First-principles data

At the DFT (PBEsol) level, CoPd2Ni (Pmm2) shows a lattice parameter a of 2.637 Å, a cell parameter along the b axis of 3.605 Å, a c lattice constant of 5.335 Å, a crystallographic density Dx of 10.82 g/cc, a mean distance to the closest neighbouring atom of 2.504 Å and a minimum interatomic distance of 2.500 Å.
At the rev-vdW-DF2 level, TaMoSe2Te2 (P-6m2) shows a lattice parameter a of 3.484 Å and a c lattice constant of 13.45 Å.
At the DFT (PBEsol) level, ordered Si0.5Sn0.5 (C2/m) shows a lattice parameter a of 7.336 Å, a cell parameter along the b axis of 4.244 Å, a c lattice constant of 14.04 Å, a crystallographic density Dx of 4.531 g/cc, a mean distance to the closest neighbouring atom of 2.532 Å and a mean separation ⟨d⟩ between tin and its 4 closest neighbors of 2.625 Å.
At the DFT (PBEsol) level, Ga on the Al site (site 1 of 2) in ordered Sc0.5Al0.5N (P-3m1) (1 in 12) shows a lattice parameter a of 3.026 Å, a c lattice constant of 14.81 Å, an average distance from the dopant site to its 6 nearest neighbors of 2.125 Å and a ΔV_atom/V_atom of 0.480 %.
According to DFT (PBEsol), Sn on the Bi site in InBi (P4/nmm) (12.5% Sn) has a lattice parameter a of 4.848 Å, a c lattice constant of 4.872 Å, an average distance from the dopant site to its 4 nearest neighbors of 3.144 Å and a ΔV_atom/V_atom of -1.773 %.
According to DFT (PBE), MgZn5S6 (Cm) has a lattice parameter a of 14.36 Å, a cell parameter along the b axis of 3.876 Å and a c lattice constant of 9.243 Å.
At the DFT (PBE) level, N substituting for O (2-fold site) in HgGeO3 (R32) (1 in 18) shows a lattice parameter a of 5.640 Å, a c lattice constant of 13.70 Å, an average distance from the dopant site to its 2 nearest neighbors of 2.006 Å and a ΔV_atom/V_atom of -0.033 %.
At the DFT (PBEsol) level, ordered SnS0.5Se0.5 (R-3m) shows a lattice parameter a of 4.134 Å and a c lattice constant of 40.45 Å.
At the DFT (PBEsol) level, CoAg2Al3 (P3m1) shows a lattice parameter a of 2.842 Å and a c lattice constant of 12.88 Å.
At the PBE+D3(BJ) level, As on the S site (next to 3 Hf) in HfSnS4 (P-3m1) (1 in 16) shows a lattice parameter a of 3.642 Å, a c lattice constant of 11.34 Å, an average distance from the dopant site to its 3 nearest neighbors of 2.680 Å and a ΔV_atom/V_atom of -1.464 %.
According to DFT (r2SCAN), Ga2AlAs2Sb (P3m1) has a lattice parameter a of 4.125 Å and a c lattice constant of 10.09 Å.
According to DFT (PBEsol), Y on the Ba site in Ba2ZnTeO6 (I4/mmm) (1 in 6) has a lattice parameter a of 5.766 Å, a c lattice constant of 8.119 Å, an average distance from the dopant site to its 12 nearest neighbors of 2.763 Å and a ΔV_atom/V_atom of 0.003 %.
According to DFT (PBEsol), Zn on the Ni site in CoNiAl2 (P2/m) (1 in 8) has a lattice parameter a of 4.179 Å, a cell parameter along the b axis of 2.699 Å, a c lattice constant of 4.651 Å, an average distance from the dopant site to its 12 nearest neighbors of 2.618 Å and a ΔV_atom/V_atom of 0.944 %.
At the DFT (r2SCAN) level, ordered Sn0.25Ge0.75O2 (P2) shows a lattice parameter a of 4.434 Å, a cell parameter along the b axis of 5.432 Å, a c lattice constant of 4.903 Å, a crystallographic density Dx of 6.536 g/cc, a mean distance to the closest neighbouring atom of 1.881 Å and a lattice angle β of the conventional cell of 91.30 deg.
At the rev-vdW-DF2 level, tetragonal PbO shows a lattice parameter a of 4.033 Å and a c lattice constant of 5.040 Å. In the lab, PbO (P4/nmm) shows a = 3.97 Å (tP4).
According to rev-vdW-DF2, H5As3O10 (P-1) has a lattice parameter a of 4.737 Å, a cell parameter along the b axis of 5.712 Å, a c lattice constant of 7.226 Å, a crystallographic density Dx of 3.501 g/cc, a mean distance to the closest neighbouring atom of 1.324 Å and an average spacing between neighboring layers of 5.439 Å. Measurements on H5As3O10 (P-1) find a = 7.27, b = 5.7, c = 4.67 Å (on the paper's own axes).
According to DFT (PBE), Ge substituting for Ga (next to 8 Ga, 3 W and 1 Zr) in ZrWGa6 (C2/m) (16.7% Ge) has a lattice parameter a of 9.518 Å, a cell parameter along the b axis of 4.046 Å, a c lattice constant of 7.545 Å, an average distance from the dopant site to its 12 nearest neighbors of 2.865 Å and a ΔV_atom/V_atom of 1.466 %.
At the DFT (PBE) level, RuCo5Ni (Cm) shows a lattice parameter a of 8.384 Å, a cell parameter along the b axis of 2.529 Å, a c lattice constant of 7.543 Å, a crystallographic density Dx of 9.482 g/cc, a mean distance to the closest neighbouring atom of 2.488 Å and a lattice angle β of the conventional cell of 95.56 deg.
According to rev-vdW-DF2, GeBiSbSe4 (R3m) has a lattice parameter a of 4.061 Å and a c lattice constant of 39.15 Å.
According to DFT (r2SCAN), Sb on the Nb site in NbVN2 (Pmm2) (12.5% Sb) has a lattice parameter a of 2.792 Å, a cell parameter along the b axis of 2.868 Å, a c lattice constant of 4.934 Å, an average distance from the dopant site to its 6 nearest neighbors of 2.307 Å and a ΔV_atom/V_atom of 1.361 %.
At the DFT (PBEsol) level, MnVC2 (P-6m2) shows a lattice parameter a of 2.683 Å and a c lattice constant of 5.280 Å.
According to DFT (r2SCAN), tetragonal LaC2 has a lattice parameter a of 3.951 Å, a c lattice constant of 6.570 Å, a crystallographic density Dx of 5.276 g/cc, a mean distance to the closest neighbouring atom of 1.740 Å and a minimum interatomic distance of 1.290 Å. As measured, LaC2 (I4/mmm) has a = 3.93, c = 6.56 Å (C11) and a density of 5.29 g/cm³ (tetragonal, 298 K).
At the DFT (PBE) level, Ti3CN2 (P-3m1) shows a lattice parameter a of 3.023 Å, a c lattice constant of 7.409 Å, a crystallographic density Dx of 5.199 g/cc, a mean distance to the closest neighbouring atom of 2.127 Å and a minimum interatomic distance of 2.122 Å.
At the DFT (PBE) level, vanadium on the Ti site (next to 3 S and 3 Se) in Ti3SeS2 (P-6m2) (16.7% V) shows a lattice parameter a of 3.305 Å, a c lattice constant of 9.762 Å, an average distance from the dopant site to its 6 nearest neighbors of 2.478 Å and a ΔV_atom/V_atom of -1.655 %.
At the PBE+D3(BJ) level, In2TeSe (R3m) shows a lattice parameter a of 4.204 Å and a c lattice constant of 25.35 Å.
According to DFT (r2SCAN), Sr on the Rb site in ordered Rb0.5Na0.5H (P4/mmm) (1 in 8) has a lattice parameter a of 3.889 Å, a c lattice constant of 5.502 Å, an average distance from the dopant site to its 6 nearest neighbors of 2.506 Å and a ΔV_atom/V_atom of -3.026 %.
At the DFT (PBEsol) level, Pd substituting for Co in hcp Co (P63/mmc) (1 in 36) shows a lattice parameter a of 2.470 Å, a c lattice constant of 3.985 Å, an average distance from the dopant site to its 12 nearest neighbors of 2.503 Å and a ΔV_atom/V_atom of 1.362 %.
According to DFT (PBE), Sb on the Pd site (site 3 of 3) in PdSe (P4_2/m) (1 in 16) has a lattice parameter a of 6.908 Å, a c lattice constant of 7.044 Å, an average distance from the dopant site to its 4 nearest neighbors of 2.760 Å and a ΔV_atom/V_atom of 2.542 %.
At the DFT (PBEsol) level, InGaNSb (R3m) shows a lattice parameter a of 3.877 Å, a c lattice constant of 19.77 Å, a crystallographic density Dx of 6.200 g/cc, a mean distance to the closest neighbouring atom of 2.181 Å and a minimum interatomic distance of 1.928 Å.
At the DFT (PBE) level, B substituting for C in TaC (F-43m) (1 in 16) shows a lattice parameter a of 4.839 Å, an average distance from the dopant site to its 4 nearest neighbors of 2.154 Å and a ΔV_atom/V_atom of 0.632 %.
According to DFT (r2SCAN), Ga substituting for Si in Mo3Si (Fm-3m) (1 in 8) has a lattice parameter a of 6.189 Å, an average distance from the dopant site to its 8 nearest neighbors of 2.705 Å and a ΔV_atom/V_atom of 0.562 %.
At the DFT (PBEsol) level, NiCu2Zn (P4/mmm) (under -1.6% of biaxial strain in the (001) plane) shows a lattice parameter a of 3.484 Å and a c lattice constant of 3.720 Å. In the lab, unstrained NiCu2Zn (P4/mmm) shows a = 3.635, c = 3.635 Å (diffraction).